First-principles data

- CsYTe2 [P-3m1]: DFT-PBEsol n∞ (orientational average) 2.613
- trigonal AlLiS2 [P3m1, trigonal]: DFT-PBEsol n∞ (orientational average) 2.309, ne − no -0.279
- rhombohedral BiNaSSe [R3m, rhombohedral]: DFT-PBEsol n∞ (orientational average) 3.107
- tetragonal ordered Mg0.8Cd0.2S [I-4m2, tetragonal]: DFT-PBEsol n∞ (orientational average) 2.114, ne − no -0.012
- tetragonal ordered Ga0.5Al0.5N [P4/mmm, tetragonal], +3% uniaxial strain along [100]: DFT-PBEsol n∞ (orientational average) 2.581
- Mg3ZnGe2O8 [P-3m1]: DFT-PBEsol n∞ (orientational average) 1.869, ne − no 0.010
- Cs2SrCaH6 [Fm-3m]: DFT-PBEsol n∞ (orientational average) 1.886, ne − no 0.000
- trigonal Al2GaScN4 [P3m1, trigonal]: DFT-PBEsol n∞ (orientational average) 2.364, ne − no -0.016
- rhombohedral GaLuB2O6 [R-3, rhombohedral]: DFT-PBEsol n∞ (orientational average) 1.904, ne − no -0.099
- monoclinic AgBSe2 [Cc, monoclinic], at 4 GPa: DFT (r2SCAN) n∞ (orientational average) 2.818
- monoclinic BiLu2AsO8 [C2, monoclinic], +1.2% biaxial strain in the (001) plane: DFT-PBEsol n∞ (orientational average) 2.309
- tetragonal ordered Cs1.5K0.5Se [P-4m2, tetragonal]: DFT-PBEsol n∞ (orientational average) 1.903
- CdAl2O4 [P-42m]: DFT-PBEsol n∞ (orientational average) 1.823
- SrMg5P4 [P-3m1]: DFT-PBEsol n∞ (orientational average) 2.944
- LiScSe2 [R-3m]: DFT-PBEsol n∞ (orientational average) 2.925
- Be4Zn4S7Se [P3m1]: DFT-PBEsol n∞ (orientational average) 2.409, ne − no 0.049
- tetragonal Ga2SrSiN4 [I-42m, tetragonal]: DFT-PBEsol n∞ (orientational average) 2.532
- trigonal ordered AlP0.875As0.125 [P3m1, trigonal]: DFT-PBEsol n∞ (orientational average) 2.920
- trigonal LaNaSe2 [P-3m1, trigonal]: DFT-PBEsol n∞ (orientational average) 2.442, ne − no -0.364
- tetragonal Ca2KRbSb2 [P4mm, tetragonal]: DFT-PBEsol n∞ (orientational average) 2.500
- rhombohedral AuCa2O2Cl [R-3m, rhombohedral]: DFT-PBEsol n∞ (orientational average) 2.057, ne − no -0.096
- tetragonal Al2BaS4 [I422, tetragonal]: DFT-PBEsol n∞ (orientational average) 2.158, ne − no 0.086
- Bi2ScAlO6 [R-3]: DFT-PBEsol n∞ (orientational average) 2.547, ne − no -0.174
- HgZnSi2P4 [I-4]: DFT-PBEsol n∞ (orientational average) 3.512
- orthorhombic SnO2 [Pmn21, orthorhombic]: DFT (r2SCAN) n∞ (orientational average) 2.198; vs experimental value: SnO2 (rutile, P42/mnm): refractive index 2 (approximate)
- hexagonal ScLaO3 [P-6m2, hexagonal]: DFT-PBEsol n∞ (orientational average) 2.002; vs experimental value: ScLaO3 (Pnma): refractive index 2.11 (film, ellipsometry at 400 nm)
- monoclinic SnSiS2Se2 [C2, monoclinic]: DFT-PBEsol n∞ (orientational average) 2.599
- Tl2HSCl [P4mm]: DFT (r2SCAN) (remark: doubtful: two programs disagree under PBEsol) n∞ (orientational average) 2.325
- Sr2BN2I [R-3m]: DFT-PBEsol n∞ (orientational average) 2.009, ne − no 0.091
- tetragonal GaCd2CsSe4 [I-42m, tetragonal]: DFT (r2SCAN) (remark: doubtful) n∞ (orientational average) 2.637
- tetragonal Na2KSbO4 [I-42m, tetragonal]: DFT-PBEsol n∞ (orientational average) 1.698, ne − no 0.017
- half-Heusler TaCoSn [F-43m]: DFT-PBEsol n∞ (orientational average) 4.606, ne − no 0.000